{"formula": "rhombohedral BiNbLi2O6", "sg": "R-3, rhombohedral", "xc": "MACE-MPA-0+D3(BJ) (machine-learned potential)", "Voigt–Reuss–Hill shear modulus [GPa]": 69.18, "VRH-averaged elastic modulus E [GPa]": 175.6, "elastic constant C11 [GPa]": 219.3, "elastic constant C12 [GPa]": 69.95, "elastic constant C13 [GPa]": 91.09, "elastic constant C33 [GPa]": 196.7}
{"formula": "monoclinic ordered Ge0.75Sn0.25(1 1 0) slab", "sg": "C2/m, monoclinic", "case": "H-terminated 4.0 Å slab", "xc": "PET-OMat-S (machine-learned potential)", "surface energy γ relative to the bulk crystal and gas-phase H2 [J m-2]": 0.336}
{"formula": "tetragonal ditantalum silicide(1 0 1) slab", "sg": "I4/mcm, tetragonal", "case": "9.7 Å thin film", "xc": "DFT (LDA)", "work function Φ [eV]": 4.3}
{"formula": "Li4Zn3CdAs4", "sg": "P-43m", "xc": "PBE+D3(BJ)+U", "m_e* [m0]": 0.09}
{"formula": "Al2PAs", "sg": "P-4m2", "xc": "DFT-PBEsol", "unit cell dimension a [angstrom]": 3.945, "unit-cell parameter c [angstrom]": 5.580}
{"formula": "orthorhombic CsB3C5", "sg": "Amm2, orthorhombic", "xc": "DFT-PBEsol", "remark": "doubtful", "DOS within ~0.4 eV of E_F [states/eV per atom]": 0.176}
{"formula": "lonsdaleite (C)", "sg": "P63/mmc", "case": "(10-11) surface, 12.5 Å film, hydrogen-capped", "xc": "HSE06@PBE", "calculated VBM–CBM gap [eV]": 2.9, "experiment": "bulk C (diamond, Fd-3m): band gap 5.47 eV (300 K)"}
{"formula": "Heusler GaMnCo2(1 1 0) slab", "case": "8.0 Å thin film", "xc": "DFT-PBEsol", "γ_surf [J m-2]": 2.5}
{"formula": "B1 lanthanum monoselenide(1 1 0) slab", "case": "6.3 Å thin film", "xc": "DFT-PBE", "DOS within ~0.2 eV of E_F [states/eV per atom]": 0.523}
{"formula": "MgPb", "sg": "P4/mmm", "case": "(110) surface, 15.7 Å film", "xc": "DFT-PBEsol", "DOS within ~0.2 eV of E_F [states/eV per atom]": 0.482}
{"formula": "monoclinic MoGeSi(1 1 0) slab", "sg": "C2/m, monoclinic", "case": "9.0 Å thin film", "xc": "DFT-PBEsol", "work function Φ [eV]": 4.9}
{"formula": "Co3Si2", "sg": "P-6m2", "case": "(11-20) surface, 5.6 Å film", "xc": "DFT-PBEsol", "⟨d_NN⟩ [angstrom]": 2.279, "z_max − z_min of the slab's atomic positions [angstrom]": 3.945, "minimum atomic pair distance r_min [angstrom]": 2.205}
{"formula": "cubic Ga2Sc", "sg": "Fd-3m, cubic", "xc": "DFT-r2SCAN", "formation energy from the elements [eV/atom]": -0.6}
{"formula": "InGaAs2", "sg": "P3m1", "case": "(11-20) surface, 4.2 Å film", "xc": "MACE-MPA-0 (machine-learned potential)", "γ_surf [J m-2]": 0.4}
{"formula": "monoclinic ordered Sb2Se1.5Te1.5", "sg": "C2/m, monoclinic", "xc": "PET-OMat-S (machine-learned potential)", "lowest optical phonon frequency at Γ (imaginary shown as negative) [cm-1]": 37.19}
{"formula": "theta-Al2O3", "sg": "C2/m", "case": "(001) surface, 16.5 Å film", "xc": "DFT-PBE", "ionization energy [eV]": 6.5}
{"formula": "beta-TaNO(0 1 0) slab", "sg": "P21/c, monoclinic", "case": "7.6 Å thin film", "xc": "HSE06@PBE", "calculated VBM–CBM gap [eV]": 1.8, "experiment": "bulk TaNO (P21/c): band gap 2.5 eV"}
{"formula": "pyrite-type gold diantimonide", "xc": "DFT-r2SCAN", "DOS within ~0.4 eV of E_F [states/eV per atom]": 0.402}
{"formula": "HfZrSiGeO8", "sg": "I-4m2", "xc": "SCAN", "energy of mixing ΔE_mix (reference states: HfZrSi2O8 and HfZrGe2O8, both in space group I-4m2) [meV atom⁻¹]": 9.435}
{"formula": "trigonal NiCo2Si6", "sg": "P-3m1, trigonal", "case": "In incorporated on the Si sublattice (next to 1 Co and 3 Ni), 4.17% In substitution", "xc": "DFT-PBEsol", "unit cell dimension a [angstrom]": 3.781, "unit-cell parameter c [angstrom]": 9.354, "mean distance between the dopant and its 4 nearest neighbours [angstrom]": 2.460, "volumetric strain based on volume per atom [%]": 2.176}
{"formula": "orthorhombic ordered MoGe0.5Si1.5(0 1 0) slab", "sg": "Amm2, orthorhombic", "case": "4.6 Å thin film", "xc": "PW91", "remark": "doubtful: it includes the strain energy of another functional's geometry", "γ_surf [J m-2]": 1.9}
{"formula": "cubic palladium diselenide(0 0 1) slab", "case": "12.5 Å thin film", "xc": "DFT-PBE", "work function Φ [eV]": 4.9, "experiment": "PdSe2 (puckered pentagonal layered, Pbca): work function 4.88 eV (film, 20 layers, Kelvin probe force microscopy)"}
{"formula": "rhombohedral ordered InP0.5Sb0.5", "sg": "R-3m, rhombohedral", "xc": "PBEsol+SOC", "DOS within ~0.2 eV of E_F [states/eV per atom]": 0.463, "mean carrier speed at the Fermi energy [10⁵ m/s]": 7.899}
{"formula": "monoclinic Ta2Si3C5", "sg": "Cm, monoclinic", "case": "P incorporated on the C sublattice (site 2 of 5), 1 in every 15 substituted", "xc": "DFT-PBE", "unit cell dimension a [angstrom]": 5.583, "b [angstrom]": 3.224, "unit-cell parameter c [angstrom]": 13.92, "mean distance between the dopant and its 4 nearest neighbours [angstrom]": 2.315, "volumetric strain based on volume per atom [%]": 3.076}
{"formula": "cubic KRb2AsF6", "sg": "Fm-3m, cubic", "xc": "HSE06@PBE", "calculated VBM–CBM gap [eV]": 6.0}
{"formula": "rhombohedral nickel trialuminide(11-20) slab", "sg": "R-3m, rhombohedral", "case": "7.2 Å thin film", "xc": "r²SCAN+rVV10", "DOS within ~0.2 eV of E_F [states/eV per atom]": 0.451}
{"formula": "orthorhombic magnesium germanium nitride(0 1 0) slab", "case": "13.3 Å thin film", "xc": "DFT-PBEsol", "ionization energy [eV]": 5.5}
{"formula": "Hf3S2Se2Te2", "sg": "C2/m", "case": "sheet, 1 layer", "xc": "rev-vdW-DF2", "work function Φ [eV]": 5.1}
{"formula": "rhombohedral TiSiC2", "sg": "R3m, rhombohedral", "case": "neutral C-on-Si antisite defect, supercell size: 28 atoms, reference: pure elements", "xc": "DFT-PBE", "E_f [eV]": 4.3}
{"formula": "Li2TiO3", "sg": "C2/c", "case": "(010) surface, 12.8 Å film", "xc": "DFT-PBEsol", "calculated VBM–CBM gap [eV]": 1.9}
{"formula": "orthorhombic SnMnCu2(1 0 0) slab", "sg": "Ama2, orthorhombic", "case": "6.4 Å thin film", "xc": "DFT-PBEsol", "remark": "not the ground state", "γ_surf [J m-2]": 1.2}
{"formula": "monoclinic ordered MoS0.75TeSe0.25", "sg": "Pm, monoclinic", "xc": "DFT (LDA)", "formation energy from the elements [eV/atom]": -0.6}